First-principles data

Task: estimate the PBEsol, quasi-harmonic to first order result for ScNi4H4 in I4/m, tetragonal.
Answer: mean linear thermal expansion at 300 K by PBEsol 14.8 10⁻⁶/K, mean linear thermal expansion from 300 to 1000 K by PBEsol 18.5 10⁻⁶/K and mean Grüneisen parameter at 300 K by PBEsol 1.99

Task: estimate the r2SCAN+rVV10 result for 2H-GaS.
Answer: calculated Kane energy of the transition across the least direct gap 2.53 eV

Q: What does vdW-DF-cx give for Mo2CClF in P3m1, trigonal?
A: The density is 5.98 g/cm³ and the energy above competing phases is 211 meV/atom.

Q: What does r2SCAN give for CsGaSe2-mC16?
A: The electronic permittivity by r2SCAN is 4.17.

Q: What does r2SCAN+rVV10 give for NdAgSb2 in P4/nmm, tetragonal?
A: The spin polarisation of the current, negative for the minority spin is 0.0 %, the root-mean-square Fermi velocity is 9.00 10⁵ m/s, the lowest plasma frequency of any direction is 1.73 eV, the resistivity times mean free path is 24.0 10⁻¹⁶ Ω m², the resistivity times mean free path, along the best axis is 17.3 10⁻¹⁶ Ω m² and the resistivity times mean free path, along the worst axis is 102.0 10⁻¹⁶ Ω m².

Task: estimate the r2SCAN result for Pt5InP in P4/mmm, tetragonal.
Answer: formation energy -0.51 eV per atom

Q: What does r2SCAN+rVV10, averaged at 300 K give for Mn2SbI in R-3m, rhombohedral?
A: The mean hole mass is 0.71 mₑ.

Task: estimate the LAK result for MgBe2P2 in P-3m1, trigonal.
Answer: magnetic moment 0.00 μB per atom

In experiments on Ag2Te (hessite, monoclinic, P21/c), the density is 8.4 g/cm³ (specific gravity of mineral).
Task: estimate the HSE06 result for Ag2Te in P4/nmm (no spin).
Answer: calculated least direct gap 2.33 eV and density 6.30 g/cm³

When GeO2 (phase not stated) is measured, the cohesive energy is 5.01 eV per atom (heats of formation). When GeO2 (α, tetragonal, P42/mnm) is measured, the density is 6.239 g/cm³ (293 K).
Task: estimate the r2SCAN+rVV10 result for GeO2 in P42/nmc, tetragonal.
Answer: density 5.43 g/cm³, energy above competing phases 211 meV/atom and cohesive energy 4.95 eV/atom

Experimentally, Nb4CoP (P4/mcc) has a volume of 15.58 Å³/atom (diffraction).
Task: estimate the r2SCAN result for Nb4CoP in P4/mcc, tetragonal.
Answer: volume 15.6 Å³ per atom

Q: What does r2SCAN, for the best-conducting or the mean polarisation give for ZrCl2F in Cmcm, orthorhombic?
A: The photon energy at which transitions between bands give an ε2 of 1 for the best-conducting or the mean polarisation is 0.35 eV and the energy of the lowest plasmon for the best-conducting or the mean polarisation is 2.56 eV.